First-principles data

crystal	space group	system	method	remark	calculated lowest direct bandgap [eV]	experiment
Hf<sub>2</sub>ZrS<sub>5</sub>Se	P3m1, no. 156	under biaxial strain of -0.75% in the (0001) plane	DFT (LDA)	-	0.957	-
Ga3Al2AsSb4	Imm2	+2.25% shear strain between [100] and [001]	DFT-PBEsol	-	0.330	-
PbCd3S4	R3m	-	DFT-r2SCAN	-	1.835	-
SnSiC<sub>2</sub>	P6<sub>3</sub>mc, no. 186	under +4.5% shear between [1-100] and [0001]	DFT-HSE06	-	3.053	-
2H-WS<sub>2</sub>	-	-	optB88-vdW	-	1.782	smallest direct gap = 2.0 eV (300 K, A exciton transition energy, exciton binding not added)
GeS	P6<sub>3</sub>mc, no. 186	-	HSE06@PBE	-	1.943	GeS (Pnma): smallest direct gap = 1.59 eV (single crystal, 295 K, photoreflectance)
InAlO3	R32	on the lattice of InGaO3	HSEsol	-	3.564	-
InAl<sub>3</sub>PAs<sub>3</sub>	Pm, no. 6	-2.4% axial strain in the [001] direction	PBE+D4	-	1.286	-
LuSi2TaO8	I-4	+2.4% biaxial strain in the (001) plane	DFT-PBE	-	3.253	-
stannite-type Ag<sub>2</sub>ZnSnS<sub>4</sub>	-	under +3.6% shear between [110] and [001]	DFT-r2SCAN	-	0.527	-
PbCd<sub>5</sub>S<sub>2</sub>Se<sub>4</sub>	Cm, no. 8	-0.75% axial strain in the [010] direction	DFT (LDA)	-	1.083	-
K<sub>2</sub>In<sub>2</sub>IClBr<sub>2</sub>	P4mm, no. 99	-	PBE0	-	3.824	-
InI	Cmcm, no. 63	+1.6% axial strain in the [010] direction	HSE06@PBE	-	1.813	-
Sn<sub>2</sub>SiGeO<sub>8</sub>	P1, no. 1	under biaxial strain of -0.8% in the (010) plane	PBE0	-	5.043	-
TiPtS<sub>4</sub>	P2/m, no. 10	-	DFT-PBE	-	0.380	-
YGaAl<sub>2</sub>N<sub>4</sub>	P-42m, no. 111	-	HSE06@PBE	-	3.797	-
Li6S2HI	C2	+3% biaxial strain in the (001) plane, other dimensions held	HSE06@PBE	-	4.669	-
CdSnO<sub>3</sub>	C2/m, no. 12	under biaxial strain of +0.8% in the (100) plane	HSE06@PBE	-	2.278	unstrained CdSnO3 (Pnma): band gap = 3.0 eV (powder)
InGaP<sub>2</sub>	P-4m2, no. 115	-	DFT-PBEsol	-	0.963	Ga0.5In0.5P (alloy, F-43m): band gap = 1.9 eV (298 K, direct, random alloy (disordered Ga/In))
YB3O6	Ibam	+2.4% biaxial strain in the (100) plane, other dimensions held	DFT-PBEsol	-	5.061	-
Ga<sub>4</sub>P<sub>3</sub>As	R3m, no. 160	-	DFT-r2SCAN	-	1.658	-
AlB<sub>2</sub>N<sub>3</sub>	P6<sub>3</sub>mc, no. 186	-	GW (G0W0 from PBEsol)	-	6.699	-
PbGeSeS<sub>3</sub>	P1, no. 1	-	HSE06@PBE	-	1.459	-
In3AlAs4	Cm	-1% uniaxial strain along [100]	DFT-PBE	doubtful: the gap is so narrow that the bands may be crossed or inverted	0.030	-
clinopyroxene MgGeO<sub>3</sub>	-	at 3 gigapascals	TPSS	-	2.667	MgGeO3 (Pbca) at ambient pressure: optical gap = 5.68 eV (polycrystal, 295 K, diffuse reflectance)
Li3AsO4	Pmn21	-	DFT-r2SCAN	-	4.944	-
K<sub>2</sub>ClI	R-3m, no. 166	-	HSE06@PBE	-	4.636	-
SnTiS4	P3m1	-	DFT-PBE	-	0.576	-
Ga<sub>5</sub>P<sub>4</sub>As	Cm, no. 8	-	HSE06@PBE	-	2.365	GaP0.8As0.2 (alloy, F-43m): smallest direct gap = 2.44 eV (polycrystal, 1e+17 carriers per cm³, 300 K, electroreflectance)
Hf2Ti3O10	R-3m	on the lattice of Hf2Zr3O10	r2SCAN+rVV10	-	1.748	-
InGaS<sub>3</sub>	C2/m, no. 12	+1% biaxial strain in (001), no Poisson relaxation	DFT-r2SCAN	-	1.198	unstrained InGaS3 (P61): band gap = 2.73 eV (imaging spectroscopic ellipsometry)
HfPtS<sub>4</sub>	P2/m, no. 10	-	GW (G0W0 from PBEsol)	-	1.739	-